Q: What does rMGGAC give for magnesium telluride [F-43m, #216] (+1.6% biaxial strain in (001), no Poisson relaxation)?
A: The computed band gap is 3.65 eV.
Experiment gives unstrained MgTe (F-43m) a band gap of 3.6 eV.

Task: estimate the SevenNet-l3i5 (machine-learned potential) result for ordered Ge₀.₅Si₀.₅O₂ [C222₁, #20].
Answer: volume 15.4 Å³ per atom

Task: estimate the PBEsol result for lithium aluminum disulfide [P-4m2, #115].
Answer: bulk modulus 51 GPa

Q: What does HSE06+D3(BJ) give for TiSnS₂Se₂ [P-3m1, #164] (at the lattice parameters of TiPtS₂Se₂) (remark: without LO-TO splitting)?
A: The top optical phonon is 372 cm⁻¹.

Task: estimate the PBEsol result for ordered Si₀.₅Ge₀.₅ [I2₁2₁2₁, #24] (remark: without LO-TO splitting).
Answer: top optical phonon 472 cm⁻¹
As measured, Si0.5Ge0.5 (diamond-type random alloy, Fd-3m) has a highest zone-centre phonon of 490 cm⁻¹ (film, 300 K, Raman scattering).

Task: estimate the HISS result for Pd₂PtSn [P4/mmm, #123] (-4.5% biaxial strain in (001), no Poisson relaxation).
Answer: lowest optical phonon at the zone centre (negative if imaginary) 111.1 cm⁻¹

Task: estimate the SevenNet-l3i5 (machine-learned potential) result for Cu₄BP [P4/mmm, #123].
Answer: shear modulus (Hill average) 48.98 GPa, Young's modulus (Hill average) 132.8 GPa, elastic constant C11 212.3 GPa, elastic constant C12 130.7 GPa, elastic constant C13 124.4 GPa and elastic constant C33 202.1 GPa

Task: estimate the PBEsol result for Zr₂AuAs₄ [P-4m2, #115].
Answer: bulk modulus 121 GPa

Q: What does r2SCAN give for AgAuO₂ [Pmmm, #47]?
A: The density of states within about 0.2 eV of the Fermi level is 0.179 states/eV per atom, the mean Fermi velocity is 2.956 10⁵ m/s, the Drude plasma energy (mean over directions) is 1.698 eV and the resistivity times mean free path, ρλ (mean over directions) is 57.50 10⁻¹⁶ Ω m².

Q: What does HSE06 give for purple plague (AuAl₂) [Fm-3m, #225] (+2.4% (001) biaxial strain)?
A: The lowest optical phonon at the zone centre (negative if imaginary) is 214.1 cm⁻¹.

Task: estimate the OFR2 result for Ga₂AlN₂As [P3m1, #156].
Answer: volume 14.3 Å³ per atom

Q: What does PBEsol give for ordered Mg₀.₇₅Hg₀.₂₅O [P-6m2, #187]?
A: The volume is 13.0 Å³ per atom.